DFT results

cubic Tl3SO4F [#215] was studied in the Bethe-Salpeter equation (on r2SCAN's bands), where its total oscillator strength of the first bright excitonic transition equals 6.59 per nm³, its lowest bright exciton oscillator strength for optimally polarised light equals 6.6 per nm³, its Bethe-Salpeter binding energy Eb of the first singlet exciton equals 0.509 eV and its first bright exciton energy above S1 equals 99 meV.
Within a switching path (energies and Berry phases in r2SCAN+rVV10), tetragonal WSF4 [#107] is found to have a theoretical polarization switching field of 33.2 MV/cm.
Within r²SCAN, orthorhombic SrLi2GeO4 [#31] is found to have a bulk modulus B of 85 GPa.
orthorhombic BiSrO2I [#63] was studied in HSE06, where its calculated band gap equals 3.91 eV.
trigonal AlAgS2 [#156] was studied in r²SCAN, where its volume equals 18.4 A^3/atom. Experiment gives AlAgS2 (P3m1) a volume of 18.14 Å³/atom (diffraction).
Within DD-r2SCANH, berlinite (AlPO4) [P3121] is found to have a DD-r²SCANH direct–fundamental gap difference Eg,dir − Eg of 0.09 eV.
Ti2AlC MAX phase [P63/mmc] was studied in a learned potential, quasi-harmonic to first order, on a structure that the potential relaxed and DFT didn't, where its linear thermal expansion coefficient αc at 300 K calculated with a machine learning interatomic potential equals 7.1 ×10⁻⁶ K⁻¹. Experimentally, it has a linear thermal expansion coefficient of 10 10⁻⁶/K (211 MAX phase, along c, high-temperature diffraction).
Within HSE06, cubic K2B6H6 [#225] is found to have a calculated band gap of 6.02 eV.
hexagonal MnBaS3 [#194] was studied in time-dependent r2SCAN, where its energy of the dominant peak in the electron energy-loss spectrum from time-dependent DFT equals 23.8 eV.
orthorhombic HfSrSeS2 [#62] was studied in r2SCAN+rVV10, averaged at 300 K, where its average hole effective mass equals 0.51 m0.
Within r²SCAN, orthorhombic MgS2C2N2 [#58] is found to have a net spin moment of 0.00 μ_B/atom.
cubic BiK2Rb [#225] was studied in r2SCAN+rVV10, where its net spin moment equals 0.00 μ_B/atom.